EuBN2 (R-3c): theory against experiment

### Density
| source | value | notes |
|---|---|---|
| r2SCAN meta-GGA | 6.66 g/cm³ | calculated |
| lab | 6.79 g/cm³ | trigonal, X-ray density |

### Volume
| source | value | notes |
|---|---|---|
| r2SCAN meta-GGA | 11.9 Å³/atom | calculated |
| lab | 11.67 Å³/atom | 293 K, diffraction |